Calculations on tetragonal YVSe4 (I4_1/a) with DFT-LDA yield a mean atomic volume of 23.5 Å³/atom. With HSE06+D3(BJ), we obtain for monoclinic NbTe2 (C2/m) a mean atomic volume of 23.8 Å³/atom. In the lab, it shows a volume of 26.20 Å³/atom (diffraction). With HSE06 hybrid DFT, we obtain for tetragonal Pd5ZnAs (P4/mmm) a mean atomic volume of 15.4 Å³/atom. With rev-vdW-DF2, we obtain for orthorhombic BN (Fmm2) (P = 0.5 GPa) a mean atomic volume of 8.8 Å³/atom. When BN (F-43m) at ambient pressure is measured, the volume is 5.91 Å³/atom (diffraction). With SevenNet-l3i5 (machine-learned potential), we obtain for tetragonal Zr2CO (P4mm) a mean atomic volume of 13.0 Å³/atom. With PET-OMat-S (machine-learned potential), we obtain for rhombohedral Ti2Nb3Fe (R-3m) a mean atomic volume of 17.3 Å³/atom. Calculations on monoclinic MgCdSn2O6 (Pm) with HSE06 hybrid DFT yield a mean atomic volume of 14.1 Å³/atom. Calculations on Ba2Mn3As2O2 (I-4m2) with GGA-PBEsol yield a mean atomic volume of 18.1 Å³/atom. With MACE-MPA-0 (machine-learned potential), we obtain for orthorhombic Y3SbTe2 (Immm) a mean atomic volume of 29.7 Å³/atom. With PET-MAD-S 1.6 (machine-learned potential), we obtain for chalcopyrite ZnSiP2 a mean atomic volume of 18.9 Å³/atom. With PET-MAD-S 1.6 (machine-learned potential), we obtain for Zr3CuAu2Ga3Sn3 (P-1) (-3% biaxial strain in the (010) plane) a mean atomic volume of 18.2 Å³/atom. With r2SCAN meta-GGA, we obtain for monoclinic Ni5Ge (C2/m) a mean atomic volume of 10.9 Å³/atom. With Stillinger-Weber (force field), we obtain for tetragonal Cd6SeTe5 (P-4m2) a mean atomic volume of 32.9 Å³/atom. Calculations on orthorhombic BaZnTe2O7 (Ama2) (P = 2.5 GPa) with r2SCAN meta-GGA yield a mean atomic volume of 13.8 Å³/atom. In experiments on BaZnTe2O7 (Ama2) at ambient pressure, the volume is 14.12 Å³/atom (296 K, diffraction). Calculations on tetragonal Ti2Ru3Al (P4/mmm) with SevenNet-l3i5 (machine-learned potential) yield a mean atomic volume of 14.3 Å³/atom. Calculations on HfZrTiN3 (P-3m1) with MS-PBEl yield a mean atomic volume of 11.1 Å³/atom. Calculations on Ga4Al2PSb5 (P3m1) with DFT-LDA yield a mean atomic volume of 26.6 Å³/atom. Calculations on In2Ga3P4Sb (R3m) with HSE06 hybrid DFT yield a mean atomic volume of 24.2 Å³/atom. Calculations on trigonal HfSn2SSe5 (P3m1) with r²SCAN+D3(BJ) yield a mean atomic volume of 25.5 Å³/atom. Calculations on rhombohedral RhF3 (R-3c) with DFT-LDA yield a mean atomic volume of 11.0 Å³/atom. In the lab, it shows a volume of 11.64 Å³/atom (diffraction). Calculations on tetragonal Zr5Hg (P4/mmm) with MACE-MPA-0 (machine-learned potential) yield a mean atomic volume of 22.8 Å³/atom. With optB88-vdW, we obtain for cubic TaNb6Au (Pm-3) a mean atomic volume of 18.3 Å³/atom. With MACE-MPA-0 (machine-learned potential), we obtain for rhombohedral Ti3Mo2 (R-3m) (+1% (0001) biaxial strain) a mean atomic volume of 16.4 Å³/atom. With GGA-PBEsol, we obtain for thortveitite-type Cr2P2O7 (remark: not the ground state) a mean atomic volume of 11.8 Å³/atom. When Cr2P2O7 (C2/c) is measured, the volume is 11.83 Å³/atom (140 K, diffraction).